{"formula": "TiNi2Al", "sg": "Fm-3m", "xc": "BLYP", "density of states N(E) averaged over approximately E_F ± 0.2 eV [states/eV per atom]": 0.890, "mean Fermi velocity ⟨v_F⟩ [10⁵ m/s]": 3.075}
{"formula": "wurtzite InAs", "case": "biaxial ε_∥ = -3%, (0001) plane", "xc": "DFT (PBE)", "unit-cell parameter a [Å]": 4.238, "c [Å]": 7.292, "crystallographic density D_x [g/cm³]": 5.556, "mean nearest-neighbour (NN) spacing [Å]": 2.632, "shortest In nearest-neighbour distance [Å]": 2.632, "longest In–X distance (X = first-shell neighbor) [Å]": 2.675, "measured": "unstrained InAs (F-43m): density = 5.66 g/cm³ (300 K); unstrained InAs (wurtzite, P63mc): a = 4.274 Å"}
{"formula": "W2In2BC", "sg": "Amm2", "case": "on the lattice of W2Al2BC", "xc": "revPBE", "density of states N(E) averaged over approximately E_F ± 0.2 eV [states/eV per atom]": 0.343}
{"formula": "SnSiO4", "sg": "I41/a", "xc": "DFT (PBE)", "calculated energy gap [eV]": 1.73}
{"formula": "wurtzite AlP", "sg": "P6₃mc", "case": "+1% uniaxial strain parallel to [11̄00]", "xc": "GFN1-xTB (tight binding)", "cell volume per atom [Å³/atom]": 21.6}
{"formula": "Fe4 P1", "sg": "Pm3̄m", "xc": "MACE-MPA-0 (machine-learned potential)", "cell volume per atom [Å³/atom]": 13.7}
{"formula": "cubic perovskite BaTiO₃", "case": "(001) biaxial strain, ε_∥ = -2.4%, ε_⊥ = 0", "xc": "rigid-ion Morse (force field)", "remark": "without LO-TO splitting", "ω_max(Γ) [cm-1]": 694, "measured": "unstrained BaTiO3 (P4mm): highest zone-centre phonon = 515 cm⁻¹ (single crystal, Raman)"}
{"formula": "O12 Sb5 Sc1", "sg": "R3̄m", "xc": "optB88-vdW", "calculated direct gap E_g,dir [eV]": 3.080}
{"formula": "clinopyroxene MgGeO₃", "case": "under 6 GPa", "xc": "DFT (PBE)", "cell volume per atom [Å³/atom]": 10.9, "measured": "MgGeO3 (C2/c) at ambient pressure: volume = 10.88 Å³/atom (293 K, diffraction)"}
{"formula": "Br2 Cu1 Hg1", "sg": "P4̄m2", "xc": "PBE+D4", "remark": "without LO-TO splitting", "ω_max(Γ) [cm-1]": 154}
{"formula": "c-BN", "xc": "PET-OMAD-S (machine-learned potential)", "cell volume per atom [Å³/atom]": 5.9, "measured": "volume = 5.91 Å³/atom (diffraction)"}
{"formula": "Ba1 Ga4 Mn1 O8", "sg": "Imm2", "xc": "PBE+U", "unit-cell parameter a [Å]": 8.154, "lattice parameter b [Å]": 9.180, "c [Å]": 5.162}
{"formula": "Hg4 Se4 Sn1 Te1", "sg": "R3m", "xc": "MACE-MPA-0 (machine-learned potential)", "remark": "doubtful: it includes the strain energy of another functional's geometry", "ΔE_f [eV per atom]": -0.13}
{"formula": "RbH", "sg": "Fm-3m", "case": "on the lattice of KH", "xc": "AM05", "m_e* [m_e]": 0.44}
{"formula": "In1 N4 Sc1 Y2", "sg": "R3m", "case": "under 16 GPa", "xc": "DFT (PBEsol)", "direction-averaged hole mass m_h (harmonic mean) [m_e]": 0.406}
{"formula": "Pt4S5Te2Se", "case": "sheet", "xc": "DFT (PBE)", "calculated energy gap [eV]": 0.98}
{"formula": "Al2 C1 N1 Zr4", "sg": "P312", "xc": "PET-OMat-S (machine-learned potential)", "bulk modulus [GPa]": 124}
{"formula": "K2NiF4-type Ca₂GeO₄", "sg": "I4/mmm", "case": "under 15 GPa", "xc": "DFT (PBEsol)", "calculated direct gap E_g,dir [eV]": 4.667}
{"formula": "Cd3 S1 Te2", "sg": "Cm", "case": "under 2 GPa", "xc": "DFT (r2SCAN)", "cell volume per atom [Å³/atom]": 30.5}
{"formula": "Heusler MnRh₂Ge", "xc": "PET-OMat-S (machine-learned potential)", "cell volume per atom [Å³/atom]": 14.0}
{"formula": "Al1 N2 Sc1", "sg": "P4/mmm", "case": "(001) biaxial strain, ε_∥ = +2%, ε_⊥ = 0", "xc": "DFT (PBE)", "softest optical mode frequency at q = 0 (negative if unstable) [cm-1]": -83.15}
{"formula": "PtCd2", "sg": "Fm-3m", "xc": "MACE-MPA-0 (machine-learned potential)", "cell volume per atom [Å³/atom]": 22.3}
{"formula": "N1 S1 Sn2", "sg": "P4/mmm", "xc": "PET-MAD-S 1.6 (machine-learned potential)", "remark": "without LO-TO splitting", "ω_max(Γ) [cm-1]": 215}
{"formula": "Ba1 Fe1 Hf1 O4", "sg": "I4mm", "xc": "DFT (PBEsol)", "cell volume per atom [Å³/atom]": 13.1}
{"formula": "Al1 O2 Rb1", "sg": "Fd3̄m", "case": "biaxial ε_∥ = +2.4%, (001) plane", "xc": "HSE06@PBE", "calculated energy gap [eV]": 4.96}
{"formula": "SnAsSe", "case": "sheet", "xc": "PET-OMAD-S (machine-learned potential)", "ΔE_f [eV per atom]": -0.13}
{"formula": "P8 Si3 Sn3", "sg": "P6̄", "case": "under 1 GPa", "xc": "DFT (PBEsol)", "cell volume per atom [Å³/atom]": 24.2}
{"formula": "WSSe", "case": "sheet, -1.5% biaxial strain in its plane", "xc": "DFT (PBE)", "softest optical mode frequency at q = 0 (negative if unstable) [cm-1]": 190.2}
{"formula": "CuAu-ordered Ga₂PAs", "sg": "P4̄m2", "xc": "DFT (PBEsol)", "elastic stiffness constant C33 [GPa]": 121.1, "elastic stiffness constant C44 [GPa]": 60.65, "VRH Poisson's ratio": 0.241, "H_V (empirical estimate) [GPa]": 7.250, "longitudinal acoustic velocity (polycrystalline average) [km s⁻¹]": 5.432, "polycrystalline transverse sound velocity [km s⁻¹]": 3.171}
{"formula": "Al1 B1 N1 Sb1", "sg": "R3m", "xc": "DFT (r2SCAN)", "density of states N(E) averaged over approximately E_F ± 0.2 eV [states/eV per atom]": 0.119}
{"formula": "Ag1 S2 Zr1", "sg": "R3m", "xc": "PET-OMat-S (machine-learned potential)", "remark": "without LO-TO splitting", "ω_max(Γ) [cm-1]": 304}
{"formula": "CdMg3O4", "sg": "P3m1", "xc": "DFT (PBE)", "m_e* [m_e]": 0.33}